First-principles data

formula & space group & functional & result & measured \\
\hline
scheelite-type PbMoO4 & - & HSEsol & E_form -1.80 eV atom⁻¹ & formation enthalpy = -1051.9 kJ/mol (wulfenite, 298.15 K) \\
D03-ordered Fe3Al & - & HSEsol & magnetic moment per atom 2.10 Bohr magnetons per atom & saturation moment per atom = 1.3 μB \\
wurtzite-stannite Cu2CdGeS4 & - & SCAN & E_form -0.50 eV atom⁻¹ & - \\
Cs2AgBiBr6 double perovskite & - & HSE06+D3 & c33 46.8 GPa; c44 7.8 GPa; c66 7.8 GPa & C44 = 8.56 GPa (single crystal, inelastic X-ray scattering) \\
SbSeI & Pnma, #62 & vdW-DF3-opt2 & E_form -0.32 eV atom⁻¹ & formation enthalpy = -77.31 kJ/mol (powder, 298 K, electromotive force) \\
Na2Ga2GeS6 & Fdd2 & optB86b-vdW & unit cell dimension a 12.648 angstrom; b-axis lattice constant 22.536 angstrom; lattice constant c 7.243 angstrom & a = 12.405, b = 22.73, c = 7.274 Å (293 K, diffraction, on the paper's own axes) \\
alabandite (MnS) & - & r2SCAN & cohesive energy per atom 4.17 eV atom⁻¹ & cohesive energy = 182.6 kcal/mol (NaCl type) \\
cubic BaZrO3 & - & rVV10 & unit cell dimension a 4.242 angstrom & a = 4.19 Å \\
CsLaP4O12 & P21, #4 & BLYP & atomic volume 17.5 Å^3/atom & volume = 16.23 Å³/atom (293 K, diffraction) \\
Hf5Sn3 & P63/mcm & optB86b-vdW & atomic volume 21.6 Å^3/atom & volume = 22.19 Å³/atom (diffraction) \\
huntite-type YAl3(BO3)4 & - & r2SCAN+rVV10 & E_form -3.13 eV atom⁻¹ & - \\
cubic SrF2 & Fm-3m, #225 & PBEsol & maximum phonon frequency at Γ with the non-analytical term correction 381 cm-1; Γ-point LO phonon wavenumber 381 cm-1 & zone-centre LO phonon = 366 cm⁻¹ (fluorite) \\